We ran PBE0@PBE on SrAl<sub>2</sub>HfO<sub>6</sub> in Imm2 and found that its calculated smallest direct gap is 6.660 eV.
We ran HSE06@PBE on ordered BaHf<sub>0.5</sub>Zr<sub>0.5</sub>O<sub>3</sub> in P4/mmm and found that its calculated smallest direct gap is 5.384 eV.
In the lab, SiO2 (P42/mnm) shows an optical gap of 8.75 eV (single crystal, 290 K, optical absorption threshold). When β-quartz SiO<sub>2</sub> is calculated with PBEsol+D3(BJ), the calculated smallest direct gap is 5.734 eV.
We ran PBE0@PBE on a sheet of ordered Hf<sub>0.5</sub>Zr<sub>0.5</sub>Sn<sub>2</sub>S<sub>6</sub> and found that its calculated smallest direct gap is 2.610 eV.
Experimentally, LiTaO3 (R3c) has a smallest direct gap of 4.9 eV (298 K). When LiTaO<sub>3</sub> in Cmcm is calculated with GGA-PBE, the calculated smallest direct gap is 3.724 eV.
We ran HSE06@PBE on PbSrZr<sub>2</sub>O<sub>6</sub> in P4/mmm and found that its calculated smallest direct gap is 4.508 eV.
When GaBN<sub>2</sub> in R3m is calculated with MS2, the calculated smallest direct gap is 3.144 eV.
We ran r²SCAN on HfSiO4 in Cmmm (+2.4% biaxial strain in the (100) plane) and found that its calculated smallest direct gap is 2.531 eV.
When ordered Hf<sub>0.25</sub>Zr<sub>0.75</sub>O<sub>2</sub> in C222 (+2.25% biaxial strain parallel to (001), zero out-of-plane strain) is calculated with HSE06, the calculated smallest direct gap is 5.550 eV.
When Te3MoO12 in P4mm (on the lattice of W3MoO12) is calculated with HSE06, the calculated smallest direct gap is 0.742 eV.
When ordered Ge<sub>0.25</sub>Si<sub>0.75</sub> in R3m (-1.5% (0001) biaxial strain) is calculated with HSE06, the calculated smallest direct gap is 1.960 eV.
We ran GGA-PBEsol on ordered W<sub>0.75</sub>Mo<sub>0.25</sub>Se<sub>1.5</sub>Te<sub>0.5</sub> in Pmm2 (+1% strain applied along the [001] axis) and found that its calculated smallest direct gap is 0.822 eV.
When a sheet of GeSb<sub>2</sub>Se<sub>2</sub>Te<sub>2</sub> is calculated with HSE06@PBE (remark: doubtful: the step to a band edge, which was taken from another method's bands, may not hold here), the calculated smallest direct gap is 0.502 eV.
Measurements on MgGeN2 (Pna21) find a band gap of 4.28 eV (film, optical transmittance). We ran HSE06@PBE on MgGeN<sub>2</sub> in P3m1 (P = 6 GPa) and found that its calculated smallest direct gap is 1.715 eV.
When a sheet of HfSSe is calculated with HSE06, the calculated smallest direct gap is 2.387 eV.
We ran GGA-PBEsol on cubic perovskite CsPbF<sub>3</sub> ([001] axis strained by +1.5%, remaining dimensions unchanged) and found that its calculated smallest direct gap is 2.530 eV.